{"compound": "rhombohedral InSCl", "space_group": "#160", "method": "DFT (LDA)", "theoretical electronic band gap [eV]": 1.64}
{"compound": "cubic nickel orthogermanate", "space_group": "#227", "method": "hybrid DFT (HSE06)", "theoretical electronic band gap [eV]": 3.89}
{"compound": "cubic tripotassium hexafluoroaluminate", "space_group": "#225", "system": "+1% isotropic strain within the (001) plane", "method": "hybrid DFT (HSE06)", "theoretical electronic band gap [eV]": 8.45}
{"compound": "C7H8N4S", "space_group": "P21", "method": "HSE06+D3", "theoretical electronic band gap [eV]": 3.62}
{"compound": "tetragonal Pb₂GaO₃Br", "space_group": "#129", "system": "at 9 GPa", "method": "ωB97X", "theoretical electronic band gap [eV]": 6.79}
{"compound": "monoclinic C₁₄H₁₀Br₂", "space_group": "#14", "system": "at 1.5 GPa", "method": "DD-RSH-CAM", "theoretical electronic band gap [eV]": 5.90}
{"compound": "LuAuOS", "space_group": "Cmme", "method": "DFT-PBEsol", "remark": "doubtful: the gap is so narrow that the bands may be crossed or inverted", "theoretical electronic band gap [eV]": 0.10}
{"compound": "orthorhombic tungsten(VI) sulfide", "space_group": "#60", "system": "at 1.5 GPa", "method": "DD-r²SCANH", "remark": "doubtful: the step to a band edge, which was taken from another method's bands, may not hold here", "theoretical electronic band gap [eV]": 1.18}
{"compound": "orthorhombic carbon monoxide", "space_group": "#62", "system": "at 1 GPa", "method": "r²SCAN+D3(BJ)", "theoretical electronic band gap [eV]": 5.42}
{"compound": "He", "space_group": "Fm-3m", "method": "HISS", "theoretical electronic band gap [eV]": 21.73}
{"compound": "orthorhombic Li₂YScTe₄", "space_group": "#74", "method": "BLYP", "theoretical electronic band gap [eV]": 0.72}
{"compound": "cubic elemental nitrogen", "space_group": "#205", "method": "rev-vdW-DF2", "theoretical electronic band gap [eV]": 7.10, "measured": "N2 (Pa-3): optical gap = 8.5 eV (film, 6 K, VUV absorption)"}
{"compound": "rhombohedral Hf₂VS₆", "space_group": "#148", "system": "at 1 GPa", "method": "vdW-DF2", "theoretical electronic band gap [eV]": 0.00}
{"compound": "Sc2ZrO", "space_group": "P63/mmc", "method": "DFT (r2SCAN)", "theoretical electronic band gap [eV]": 0.00}
{"compound": "rhombohedral Sc₄PtNi₂Ga", "space_group": "#166", "method": "DFT-PBEsol", "theoretical electronic band gap [eV]": 0.00}
{"compound": "tetragonal Fe₆Pt₃PdNi₂", "space_group": "#123", "method": "HSE12s", "theoretical electronic band gap [eV]": 0.00}
{"compound": "orthorhombic Na₂PbI₄", "space_group": "#65", "method": "B1WC", "theoretical electronic band gap [eV]": 3.68}
{"compound": "orthorhombic NaAg₃HfS₄", "space_group": "#44", "method": "TPSSh", "theoretical electronic band gap [eV]": 2.19}
{"compound": "orthorhombic Mo₂NiPt", "space_group": "#25", "method": "DFT (LDA)", "theoretical electronic band gap [eV]": 0.00}
{"compound": "rhombohedral FeZnSn₂O₆", "space_group": "#146", "method": "hybrid DFT (HSE06)", "theoretical electronic band gap [eV]": 0.00}
{"compound": "trigonal Ta₂Ni₁₂Si₇", "space_group": "#147", "method": "hybrid DFT (HSE06)", "theoretical electronic band gap [eV]": 0.00}
{"compound": "orthorhombic Pt₂CuZn", "space_group": "#65", "method": "hybrid DFT (HSE06)", "theoretical electronic band gap [eV]": 0.00}
{"compound": "tetragonal FeCo₂PdNi₄", "space_group": "#115", "method": "DFT (r2SCAN)", "theoretical electronic band gap [eV]": 0.00}
{"compound": "KHgSe", "space_group": "C2/m", "system": "on the lattice of KHgS", "method": "HSE06@PBE", "theoretical electronic band gap [eV]": 1.58}